Simulation summary

When InN (wurtzite, P63mc) is measured, the band gap is 0.69 eV (0 K).
Q: What does DFT-PBEsol give for B1 indium(III) nitride (remark: doubtful: the gap is so narrow that the bands may be crossed or inverted)?
A: The calculated band gap is 0.0 eV.

Q: What does DFT-PBE give for potassium hexachlorotantalate(IV) (K2TaCl6) (Fm-3m) (at 1 GPa)?
A: The density of states within about 0.2 eV of the Fermi level is 0.747 states/eV per atom.

Q: What does DFT-PBEsol give for a 2D form of WNbS2Te2?
A: The energy of formation is -0.6 eV/atom.

Task: estimate the hybrid DFT (HSE06) result for InGa3P3As (P3m1).
Answer: calculated smallest direct gap 1.402 eV

Q: What does revTPSS give for Hf2TaC3 (P-3m1)?
A: The density of states within about 0.2 eV of the Fermi level is 0.227 states/eV per atom.

Q: What does PBE+D3(BJ) give for NbWTe4 (Pmn21) (+1.2% biaxial strain in the (100) plane)?
A: The volume is 25 Å³/atom.

Task: estimate the PET-OMat-S (machine-learned potential) result for ScGaZnO4 (R3m) (-4.5% uniaxial strain along [11-20]).
Answer: energy relative to the unstrained cell 14.08 meV/atom and uniaxial stress, positive in tension -8.720 GPa

Q: What does SevenNet-l3i5 (machine-learned potential) give for Ta2NbN3 (P-6)?
A: The volume is 12 Å³/atom.

Q: What does DFT-PBEsol give for a 2D form of ZrSSe (+0.5% biaxial strain in its plane) (remark: doubtful)?
A: The ionization energy is 5.8 eV.

Q: What does hybrid DFT (HSE06) give for RuBiFe2O6 (R3) (at 3 GPa)?
A: The largest spin moment on one atom is 4.111 μB.

Q: What does PW91 give for Si4GeC3 (P-43m) (-2% uniaxial strain along [111])?
A: The energy relative to the unstrained cell is 5.001 meV/atom and the uniaxial stress, positive in tension is -6.186 GPa.

Experiment gives HgTe (F-43m) a = 6.429 Å (sphalerite, 298 K) and a density of 8.17 g/cm³.
Task: estimate the DFT-PBEsol result for mercuric telluride (HgTe) (F-43m).
Answer: lattice constant a 6.528 Å, density 7.835 g/cm³ and mean distance to the nearest neighbour 2.827 Å

Q: What does revPBE give for a sheet of ZnSiSe3 (remark: doubtful: it includes the strain energy of another functional's geometry)?
A: The energy of formation is -0.2 eV/atom.

Q: What does SevenNet-l3i5 (machine-learned potential) give for Zn2AsF (R3m) (at 15 GPa)?
A: The volume is 13 Å³/atom.

Experimentally, unstrained TiO2 (anatase, I41/amd) has a hole mass of 0.8 m_e (298 K).
Q: What does vdW-DF-cx give for titania(B) (+1.5% uniaxial strain along [010], other dimensions held) (remark: doubtful)?
A: The hole mass (harmonic mean over directions) is 4.000 m_e.

Q: What does rSCAN give for lanthanum tantalate (LaTaO4) (P-4m2)?
A: The mean electron mass is 0.85 m_e.

Task: estimate the GFN1-xTB (tight binding) result for HfSi5N8 (Pm) (remark: without LO-TO splitting).
Answer: top optical phonon 964 cm-1

Q: What does BLYP give for NaAuRe2O8 (I-4) (at 6 GPa) (remark: doubtful)?
A: The hole mass (harmonic mean over directions) is 3.797 m_e.

In the lab, unstrained Te (hexagonal, P3121) shows a band gap of 0.33 eV.
Q: What does r2SCAN+D4 give for trigonal Te (P3121) (+2% uniaxial strain along [1-100], other dimensions held)?
A: The calculated smallest direct gap is 0.477 eV.

Measurements on Ni (Fm-3m) find a bulk modulus of 186 GPa (fcc).
Task: estimate the DFT (r2SCAN) result for Ni (Fm-3m).
Answer: bulk modulus 218 GPa

Q: What does SCAN give for zinc-blende CdTe (F-43m) (+1.2% biaxial strain in the (001) plane)?
A: The energy relative to the unstrained cell is 1.199 meV/atom and the mean in-plane stress, positive in tension is 0.469 GPa.

Task: estimate the DFT-PBE result for TaN (P63mc) (at 8 GPa) (remark: without LO-TO splitting).
Answer: top optical phonon 669 cm-1

In the lab, unstrained BaZr0.5Sn0.5O3 (alloy, Pm-3m) shows a band gap of 4.2 eV (UV-vis diffuse reflectance at room temperature).
Task: estimate the HSEsol result for Ba2ZrSnO6 (Fm-3m) (on the lattice of Ba2TiSnO6).
Answer: calculated smallest direct gap 6.422 eV

Q: What does HSEsol give for a 2D form of BiNbSe4 (+1.5% uniaxial strain in its plane, at right angles to a shortest lattice vector)?
A: The calculated band gap is 0.0 eV.

Q: What does PBE+rVV10L give for VPt2Se6 (C2/m) (-3% biaxial strain in the (001) plane)?
A: The net moment is 0.1 μB/atom.

Q: What does PET-OMAD-S (machine-learned potential) give for CdPbS2 (R3m) (on the lattice of CdHgS2) (remark: without LO-TO splitting)?
A: The top optical phonon is 333 cm-1.

Q: What does AM05 give for La3CoBr3 (Pm-3m)?
A: The density of states within about 0.2 eV of the Fermi level is 1.058 states/eV per atom.

Task: estimate the DFT (r2SCAN) result for Na4CuPdF8 (P-1) (+2.4% biaxial strain in the (001) plane, other dimensions held).
Answer: mean distance to the nearest neighbour 2.051 Å, shortest distance from F to its first shell of neighbours 1.898 Å and longest distance from F to its first shell of neighbours 1.988 Å

Task: estimate the DFT (r2SCAN) result for RuCo3Ge2Si2 (Cm) (-3% biaxial strain in the (001) plane).
Answer: density of states within about 0.2 eV of the Fermi level 0.527 states/eV per atom, energy relative to the unstrained cell 23.20 meV/atom and mean in-plane stress, positive in tension -9.317 GPa

Q: What does MACE-MPA-0 (machine-learned potential) give for Na12Hg2CuAgO8 (Amm2) (remark: without LO-TO splitting)?
A: The top optical phonon is 589 cm-1.

Task: estimate the Stillinger-Weber (force field) result for Hg2SeTe (P-4m2) (-4.5% uniaxial strain along [001], other dimensions held) (remark: without LO-TO splitting).
Answer: top optical phonon 213 cm-1

Task: estimate the PET-OMAD-S (machine-learned potential) result for Hg2SSe (Cm).
Answer: lowest optical phonon at the zone centre (negative if imaginary) 15.28 cm⁻¹